Calculated properties

Calculations on rubidium chromium chloride (RbCrCl3) (C2/c, no. 15) with r²SCAN+U yield an atomic volume of 27.2 Å^3/atom.
Calculations on Pb3BrF5 (Pmn21, no. 31) with DFT (PBE) yield an atomic volume of 19.8 Å^3/atom.
With DFT (PBE), we obtain for Mn2Hf2Ta2O11 (C2/m) an atomic volume of 13.8 Å^3/atom.
Calculations on strontium uranium titanium oxide (SrUTi2O6) (C2, no. 5) with DFT (r2SCAN) yield an atomic volume of 11.9 Å^3/atom.
With DFT (r2SCAN), we obtain for manganese chromium oxide (MnCr3O6) (Ibca, no. 73) an atomic volume of 10.1 Å^3/atom.
With r²SCAN+rVV10, we obtain for Cd3GaSb3 (P21/c) an atomic volume of 28.4 Å^3/atom.
With DFT (r2SCAN), we obtain for intermetallic LaNi4Zn (Cmmm, no. 65) an atomic volume of 14.5 Å^3/atom.
With hybrid DFT (HSE06), we obtain for potassium thallium sulfide (KTlS2) (I4/mcm, no. 140) an atomic volume of 26.8 Å^3/atom.
Calculations on ZrSnCl6 (P31c) with DFT (r2SCAN) yield an atomic volume of 31.1 Å^3/atom.
With DFT (r2SCAN), we obtain for potassium cadmium zinc fluoride (K2CdZnF6) (Fm-3m, no. 225) an atomic volume of 14.9 Å^3/atom.
Calculations on neodymium zinc arsenide (NdZn3As3) (P63/mmc, no. 194) with DFT (r2SCAN) yield an atomic volume of 22.0 Å^3/atom.
Calculations on intermetallic Ba2Mg14Al3 (R-3m, no. 166) with DFT (PBEsol) yield an atomic volume of 24.3 Å^3/atom.
Calculations on Cs2AgBiCl6 double perovskite with r²SCANh yield an atomic volume of 31.6 Å^3/atom. When it is measured, the volume is 31.43 Å³/atom (293 K, diffraction).
Calculations on rubidium fluoride (RbF) (R3m, no. 160) with r²SCAN+rVV10 yield an atomic volume of 21.8 Å^3/atom. As measured, RbF (Fm-3m) has a volume of 22.43 Å³/atom (diffraction).
With DFT (r2SCAN), we obtain for strontium iron titanium oxide (Sr2FeTiO6) (C2/m, no. 12) an atomic volume of 12.3 Å^3/atom.
With r²SCAN+U+rVV10, we obtain for Li7V2O2Cl9 (C2/m) an atomic volume of 16.5 Å^3/atom.
With DFT (r2SCAN), we obtain for potassium thorium oxide (K2ThO3) (C2/m, no. 12) an atomic volume of 18.6 Å^3/atom.
Calculations on lanthanum gold germanide (LaAu2Ge2) (I4/mmm, no. 139) with DFT (PBE) yield an atomic volume of 21.4 Å^3/atom.
With r²SCAN+rVV10, we obtain for MgSO4·4H2O (P1) an atomic volume of 8.5 Å^3/atom. In experiments on MgH8SO8 (P21/c), the volume is 8.84 Å³/atom (diffraction).
With DFT (r2SCAN), we obtain for Li6Hg2S5 (C2/m) an atomic volume of 21.3 Å^3/atom.
Calculations on intermetallic Mn5PtGa3 (C2/m, no. 12) with DFT (r2SCAN) yield an atomic volume of 14.6 Å^3/atom.
Calculations on cobalt carbide (Co4C) (Pm-3m, no. 221) with DFT (r2SCAN) yield an atomic volume of 10.2 Å^3/atom.
With DFT (r2SCAN), we obtain for cubic EuNbO3 an atomic volume of 13.1 Å^3/atom. In the lab, EuNbO3 (Imma) shows a volume of 12.92 Å³/atom (90 K, diffraction).
Calculations on LiMnO(SO4) (Cc, no. 9) with DFT (r2SCAN) yield an atomic volume of 11.0 Å^3/atom.
Calculations on calcium yttrium hydride (CaY3H6) (R-3m, no. 166) with DFT (PBE) yield an atomic volume of 14.4 Å^3/atom.
With r²SCANh, we obtain for TlInS2 (I-42d) an atomic volume of 28.5 Å^3/atom. Experimentally, TlInS2 (P63/mmc) has a volume of 23.43 Å³/atom (diffraction).
With DFT (r2SCAN), we obtain for Sr4CuO5 (P21/m) an atomic volume of 16.2 Å^3/atom.
Calculations on barium platinum boride (BaPt4B4) (I4/m, no. 87) with DFT (PBE) yield an atomic volume of 14.4 Å^3/atom.
Calculations on BeB2S4 (I-4, no. 82) with DFT (r2SCAN) yield an atomic volume of 14.1 Å^3/atom.
Calculations on TlSe-type InGaTe2 with r²SCAN+rVV10 yield an atomic volume of 29.8 Å^3/atom.
Calculations on mercury zinc telluride (HgZn4Te5) (I-4, no. 82) with HSEsol yield an atomic volume of 29.0 Å^3/atom.
With DFT (r2SCAN), we obtain for intermetallic Fe2MnGa (Cmcm, no. 63) an atomic volume of 12.7 Å^3/atom.